Crystal  Symmetry  Case  Theory  Result  expt.
triclinic KSr₄GdYAl(BO₃)₆  P1  -  r2SCAN meta-GGA  shear modulus 46 GPa; Young's modulus 116 GPa  -
trigonal SrPbIn₂Ge₈N₁₄  P3  -  r2SCAN meta-GGA  calculated band gap 2.15 eV  -
orthorhombic Nd₁₁Ni₄In₉  Cmmm  (1 1 0) slab  r2SCAN meta-GGA  adsorption energy of whole N2 in r2SCAN -3.07 eV  -
C40 TaSi₂  -  -  r2SCAN meta-GGA  volume 14.4 Å³/atom  volume = 14.47 Å³/atom (diffraction)
rhombohedral Bi₁₆Se₃  R3̄m  -  r2SCAN+D4  volume 34.4 Å³/atom  -
PdGaOsAsTe2  P21/c  -  rev-vdW-DF2  volume 20.7 Å³/atom  -
trigonal AlGeSe  P3̄m1  -  G0W0 with spin-orbit coupling  calculated band gap 1.34 eV  -
hexagonal Ca₅Pt₃  P6₃/mcm  (0001) slab  r2SCAN meta-GGA  work function 2.75 eV  -
tetragonal MgBe₃Te₄  I4̄2m  Hᵢ defect  r2SCAN meta-GGA  volume that one added H atom takes up 5.7 Å³; change of the cell's net moment with one H atom added 0.00 μB  -
tetragonal BaC₂  -  -  r2SCAN meta-GGA  volume 23.1 Å³/atom  -
tetragonal CuBe₂GaTe₄  I4̄2m  -  HSE06 hybrid DFT  calculated band gap 1.61 eV  -
tetragonal Hf₄Fe₄Ge₇  I4/mmm  -  r2SCAN meta-GGA  bulk modulus 140 GPa  -
orthorhombic FePtSi  Pnma  -  r2SCAN meta-GGA  magnetic moment 0.00 μB/atom  -
Li12Al13O26  P-1  (1-11) surface  r2SCAN meta-GGA  surface energy 1.42 J/m2  -
monoclinic La₄Mg₃W₃O₁₈  C2  -  HSE06 hybrid DFT  volume 13.0 Å³/atom  -
CsGaSe₂-mC64  -  -  r2SCAN+rVV10  magnetic moment 0.00 μB/atom  -
rhombohedral Li₂Ni₂Ga₃  R3̄m  -  r2SCAN meta-GGA  bulk modulus 90 GPa  -
cubic Co₇Pt₂₄Si  Pm3̄m  -  r2SCAN meta-GGA  bulk modulus 245 GPa  -
triclinic GdBi₁₅Te₁₅Se₁₆S  P1  -  r2SCAN+rVV10  formation energy -0.36 eV/atom  -
monoclinic CsTi₃Bi₃  C2/m  non-spin-polarized  r2SCAN+rVV10  formation energy -0.38 eV/atom  -
tetragonal CsKSi₂  I4₁/acd  -  r2SCAN meta-GGA  formation energy -0.12 eV/atom  -
Na2SiTeO6  R3  -  r2SCAN+rVV10  calculated least direct gap 4.29 eV  -
monoclinic Ba₂SrWO₆  C2/m  -  HSE06 hybrid DFT  calculated least direct gap 4.45 eV; calculated band gap with spin-orbit coupling 4.30 eV  -
monoclinic K₂S₂O₇  C2/c  -  r2SCAN meta-GGA  magnetic moment 0.00 μB/atom  -